We ran HSEsol on CdP2Rb2Sr (P-4m2, no. 115) and found that its theoretical min. direct gap is 1.428 eV.
We ran WC on L12 CrPt3 (Pm-3m) and found that its average DOS within approximately ±0.2 eV of the Fermi level is 1.180 states/eV per atom, its Fermi-surface average of vF is 3.272 10⁵ m/s, its spin polarization around the Fermi energy is 56.29 % and its largest on-site spin moment is 2.661 μB. As measured, it has an ordered moment of 2.88 μB (for Cr, polarized neutron diffraction).
When FeNiPt2 (P4/mmm, no. 123) (biaxial ε∥ = -0.75%, (001) plane) is calculated with HSE06, the theoretical electronic band gap is 0.00 eV.
When Al6As3In2Sb5 (P3m1, no. 156) (biaxial ε∥ = -1%, (0001) plane) is calculated with PET-OMAD-S (machine-learned potential), the strain energy Es is 1.948 meV per atom and the mean in-plane stress σ∥ (positive = tensile) is -1.127 GPa.
When P2S3 (Pnma, no. 62) is calculated with LDA, the CBM effective mass is 0.33 m₀.
We ran BEEF-vdW on HgRu2Sc8Zn (I4/mmm, no. 139) (remark: doubtful: it includes the strain energy of another functional's geometry) and found that its heat of formation is -0.29 eV/atom.
We ran revTPSS on Mg2Y3 (P4/mmm, no. 123) (at p = 1.5 GPa) (remark: doubtful) and found that its refractive index at 193 nm is 0.918.
We ran r²SCAN on AlCoFeTi (F-43m, no. 216) and found that its isotropic shear modulus μ (Hill approximation) is 148.5 GPa, its modulus of elasticity (Hill average) is 359.4 GPa, its elastic stiffness c11 is 405.6 GPa, its elastic stiffness c12 is 107.4 GPa and its elastic stiffness c44 is 148.1 GPa.
We ran PBEsol on Al2InNi4Y (R-3m, no. 166) and found that its elastic stiffness c33 is 98.78 GPa, its elastic stiffness c44 is 37.50 GPa, its polycrystalline Poisson's ratio ν (Hill average) is 0.299, its isotropic aggregate VP is 4.788 km/s, its vt (polycrystal) is 2.566 km/s and its Debye characteristic temperature from elastic data is 343.8 K.
When Au5Pd (P4/mmm, no. 123) is calculated with PET-OMat-S (machine-learned potential), the atomic volume is 17.5 Å³ per atom.
We ran r2SCAN+D3(BJ)-ATM on C14H22CuN4 (P-1, no. 2) (at p = 0.5 GPa) (remark: doubtful: the cell isn't fully relaxed) and found that its atomic volume is 7.9 Å³ per atom. As measured, C14H22CuN4 (P-1) at ambient pressure has a volume of 8.91 Å³/atom (173 K, diffraction).
When As2MnO6 (P-31m, no. 162) (up-up-down spin configuration) is calculated with LDA (VWN)+U, the theoretical electronic band gap is 1.58 eV.
We ran LDA on CdSb2Sn (Amm2, no. 38) and found that its average DOS within approximately ±0.4 eV of the Fermi level is 0.259 states/eV per atom.
We ran MACE-MPA-0 (machine-learned potential) on Co6PtRh (P-6m2, no. 187) and found that its lowest Γ-point phonon frequency excluding acoustic modes (imaginary reported as negative) is 89.81 cm-1.
When CoNb6Rh (P-4m2, no. 115) is calculated with PBEsol, the average DOS within approximately ±0.4 eV of the Fermi level is 0.983 states/eV per atom.
We ran r²SCAN on Cu2GaO4V (P-6m2, no. 187) (fixed Cu2AlGaO4 cell) and found that its average DOS within approximately ±0.4 eV of the Fermi level is 0.269 states/eV per atom, its spin polarization around the Fermi energy is 99.85 % and its largest on-site spin moment is 1.588 μB.
When C4Pb7Si (P3m1, no. 156) is calculated with SCAN+rVV10, the atomic volume is 23.7 Å³ per atom.
When Sr2Au6Sn (C2/m) is calculated with WC, the average DOS within approximately ±0.2 eV of the Fermi level is 0.298 states/eV per atom.
We ran PBEsol on Co6Si5Ti (Cmmm, no. 65) (at p = 6 GPa) and found that its atomic volume is 10.5 Å³ per atom.
When LaPRu2Si (I4mm, no. 107) (fixed SrRu2SiP cell) is calculated with HSE06, the average DOS within approximately ±0.2 eV of the Fermi level is 0.334 states/eV per atom.
We ran GW (G0W0 from PBEsol) on GeSi5 (P-3m1) (+2% uniaxial strain along [0001]) and found that its theoretical electronic band gap is 0.71 eV.
When BaO6SrZr2 (Pmma, no. 51) (ordered, space group Pmma, 67% unlike pairs) is calculated with PBEsol, the heat of formation is -3.41 eV/atom.
When Co2ZnZr (Fm-3m, no. 225) is calculated with RPA@PBEsol (remark: doubtful: it includes the strain energy of another functional's geometry), the heat of formation is -0.23 eV/atom.
When Zr4VC4 (I4/m) is calculated with PET-OMat-S (machine-learned potential), the bulk modulus is 175 GPa.